Simulation summary

Sc4Ti4WRu6Ir (Fm-3m) by PBEsol → mean atomic volume 15.2 A^3/atom
silver β-alumina (AgAl11O17) by r2SCAN → calculated Eg 3.86 eV
lambda-Ta2O5 (Pbam) by HSE06 → calculated direct band gap 3.75 eV, calculated E_gap with SO coupling 3.72 eV [measured: Ta2O5 (Amm2): band gap = 4.0 eV (powder, diffuse reflectance); Ta2O5 (phase not stated): band gap = 4.2 eV (300 K)]
Mo2Re3O2N8H5 (Cm) by r2SCAN+rVV10 → formation energy with respect to competing phases -27 meV atom⁻¹, cohesion energy 5.20 eV/atom
ordered MgTe0.25Se0.75 (Pmn2_1) by r2SCAN+rVV10 → ΔEf -1.33 eV/atom
(CO2)2(SO3) (P2_1), (11-4) face by r2SCAN+rVV10 → surface energy 0.14 J/m^2
CaThB4C4 (P4/mnc) by r2SCAN → density 5.56 g/cm3, formation energy with respect to competing phases 11 meV atom⁻¹, cohesion energy 6.77 eV/atom, density of states at the Fermi level 0.16 per eV per atom
K2B3C13 (P6/mmm), (0001) face by r2SCAN → surface energy 0.40 J/m^2